Ga3ZnIr4 in No. 166
functional: r²SCAN
E_f: -0.45 eV/atom

rock-salt InP in Fm-3m
functional: LDA
volume per atom: 19.8 Å³/atom
observed: InP (F-43m): volume = 25.03 Å³/atom (diffraction)

CdLiBN2 in No. 119
functional: PET-OMAD-S (machine-learned potential)
remark: without LO-TO splitting
highest-frequency Γ mode without LO–TO splitting: 1674 cm⁻¹

Sn2Ni3Cu2 in No. 12, P = 6 GPa
functional: vdW-DF2
density of states N(E) averaged over approximately EF ± 0.2 eV: 0.602 states/eV per atom